Computed values

HSE06+D3 predicts that hexagonal As1 Cl5 [P63/mmc] has a theoretical lowest direct bandgap of 2.735 eV.

HSE06+D3 gives monoclinic C22 I14 [C2/m] a theoretical lowest direct bandgap of 2.139 eV.

HSE06 predicts that K4WO5 [I4] has a volume of 18.1 Å^3/atom.

PBEsol predicts that orthorhombic Ag2 Se3 Ti1 [Cmc21] (remark: doubtful: the gap is so narrow that the bands may be inverted) has a hole effective mass (harmonic mean over directions) of 0.374 m0.

r2SCAN+D3(BJ) predicts that monoclinic C2H4O2SSe [Pc] has a conduction-band effective mass of 1.01 m0.

BLYP predicts that orthorhombic Ba2 Co1 Cu1 N2 [Pmmm] (remark: doubtful: it includes the strain energy of another functional's geometry) has a formation energy per atom of -0.53 eV/atom.

PET-MAD-S 1.6 (machine-learned potential) predicts that hexagonal Ga1 Li1 O2 [P63/mmc] has a volume of 10.7 Å^3/atom. Experiment gives Ga1 Li1 O2 (Pna21) a volume of 10.75 Å³/atom (diffraction).

DD-r2SCANH gives C2H9N4O4As [Cc] (at 0.5 GPa) a theoretical lowest direct bandgap of 8.576 eV.

HSE06 predicts that orthorhombic Hg2 Mg1 S6 Zn3 [Pmm2] (at 2 GPa) has a volume of 21.7 Å^3/atom.

r2SCAN predicts that trigonal Al4 As1 N1 Sb2 [P3m1] has a volume of 22.5 Å^3/atom.

vdW-DF-C09 predicts that trigonal Mo1 Nb1 S6 Ti1 [P3m1] (-2% biaxial strain in the (0001) plane) (remark: doubtful: the average over energy may be far from the value at the Fermi level itself, and can even change the other way) has a DOS near E_F (about ±0.2 eV) of 0.411 states/eV per atom.

r2SCAN+D4 gives rhombohedral Cd1 Hg2 S2 Se1 [R3m] (-0.75% biaxial strain in the (0001) plane) a strain energy per atom of 0.930 meV per atom and an average in-plane normal stress (+ tensile, − compressive) of -0.682 GPa.

r2SCAN predicts that MgVCl6 [R-3] has a formation energy per atom of -1.58 eV/atom.

PBEsol predicts that Zn2GeVP4 [I-4] has a formation energy per atom of -0.12 eV/atom.

r2SCAN predicts that monoclinic Mg4 Ni1 Pt1 S8 [C2/m] (-0.8% uniaxial strain along [100]) has a largest S–ligand distance in the first coordination shell of 2.580 Å and an average transverse strain of 0.288 %.

GW (G0W0@r2SCAN) gives trigonal Ca3 Mo1 O9 Y2 [P-3m1] a theoretical lowest direct bandgap of 3.908 eV.